Q: What does r2SCAN give for Ba2BiI (R-3m, #166)?
A: The ρ is 5.352 g/cc, the average distance from each atom to its closest neighbor is 3.553 Å, the lattice constant a is 5.136 Å, the length of lattice vector c is 24.88 Å and the ⟨d⟩ from the Bi site to its 6 NNs is 3.482 Å.

Task: estimate the HSE06 result for RbKZn2As2 (P-3m1, #164).
Answer: volume per atom 27.9 Å³/atom

Q: What does DD-RSH-CAM give for AlB3N4 (P-43m) (-0.5% uniaxial strain along [110])?
A: The theoretical smallest valence-to-conduction band gap at the same k-point is 5.781 eV.

Q: What does r2SCAN give for MgHgSeTe (R3m) (remark: without LO-TO splitting)?
A: The highest optical phonon frequency at Γ is 244 cm-1.

Q: What does r2SCAN give for cubic HfO2 (remark: doubtful)?
A: The volume per atom is 10.8 Å³/atom.
When HfO2 (Fm-3m) is measured, the volume is 11.15 Å³/atom (diffraction).

Q: What does PET-OMAD-S (machine-learned potential) give for Sc2SbSe (P4/mmm, #123)?
A: The bulk elastic modulus is 78 GPa.

Task: estimate the r2SCANh+SOC result for double perovskite Ba2LuBiO6.
Answer: theoretical bandgap 3.35 eV

Task: estimate the LDA result for Au2Al (I4/mcm, #140).
Answer: volume per atom 17.3 Å³/atom